Calculations on Mo2S3Se [R3m] with GFN1-xTB (tight binding) (remark: doubtful: it relaxed to a cell whose proportions differ from the given one's by over 8%) yield a mean atomic volume of 18.3 Å3/atom.

With LDA, we obtain for C34H42N6NiS4 [P-1] (P = 2 GPa) (remark: doubtful: the cell isn't fully relaxed) a mean atomic volume of 8.2 Å3/atom. In the lab, C34H42N6NiS4 (P-1) at ambient pressure shows a volume of 10.96 Å³/atom (296 K, diffraction).

With vdW-DF2, we obtain for V5S4 [I4/m] (uniaxial strain ∥ [001]: +0.5%) an electronic density of states near the Fermi level (within about 0.2 eV) of 0.672 states/eV per atom.

With r2SCAN, we obtain for Ag3Co [Pm-3m] (remark: doubtful) a magnetic moment per atom of 0.50 μB per atom.

Calculations on Bi2MgO6 [Cmmm] with HSE06 yield a computed electronic band gap of 0.28 eV. In experiments on Bi2MgO6 (P42/mnm), the optical gap is 1.61 eV (diffuse reflectance).

With PBEsol, we obtain for Lu6UO12 [R-3] a calculated density of 9.826 g/cm³, a mean nearest-neighbour distance of 2.131 Å, a lattice constant a of 9.739 Å, a unit-cell edge length c of 9.134 Å and an avg. NN distance at the Lu site (7 neighbors) of 2.303 Å.

With PET-OMat-S (machine-learned potential), we obtain for Fe6CrGe6 [P6/mmm] a lowest zone-center optical phonon frequency (negative if imaginary) of 90.57 cm^-1.

Calculations on RbNaPo [P4/nmm] with HSE06+BSE yield a median optical transition energy E_med of 3.672 eV.

With GLLB-SC, we obtain for SnZnAsP [I2_12_12_1] (uniaxial strain ∥ [100]: +2.4%) a conduction-band effective mass of 0.05 mₑ.

Calculations on C20H14N4 [P-1] (P = 3 GPa) with r2SCAN+D3(BJ) yield a conduction-band effective mass of 1.61 mₑ.

With HSEsol, we obtain for CoBa3C4 [C2/m] an electronic density of states near the Fermi level (within about 0.2 eV) of 0.287 states/eV per atom.

Calculations on calcium metavanadate [C2/m] ((001) biaxial strain, ε_∥ = +2.4%, ε_⊥ = 0) with r2SCAN yield a mean nearest-neighbour distance of 1.792 Å, a distance from vanadium to the closest atom in its first coordination shell of 1.634 Å and a longest V bond length in the first coordination shell of 1.965 Å.